Q: What does DFT-PBEsol give for Si2GeSn [P-4m2]?
A: The volume is 24.0 Å³/atom.

Task: estimate the DFT-PBEsol result for TaSiC2 [R3m].
Answer: resistivity times mean free path, ρλ (mean over directions) 14.77 10⁻¹⁶ Ω m², resistivity times mean free path, ρλ (in the basal plane) 16.20 10⁻¹⁶ Ω m², resistivity times mean free path, ρλ (along c) 12.54 10⁻¹⁶ Ω m², Poisson's ratio (Hill average) 0.307, longitudinal speed of sound in a polycrystal 6.464 km/s and transverse speed of sound in a polycrystal 3.410 km/s

Task: estimate the DFT-PBEsol result for TiAu2Al [Fm-3m] (remark: without LO-TO splitting).
Answer: highest zone-center phonon 226 cm-1

Q: What does MACE-MPA-0 (machine-learned potential) give for Nb [Im-3m] (+0.75% biaxial strain in the (001) plane)?
A: The volume is 18.4 Å³/atom.
Experimentally, unstrained Nb (Im-3m) has a volume of 18.56 Å³/atom (diffraction).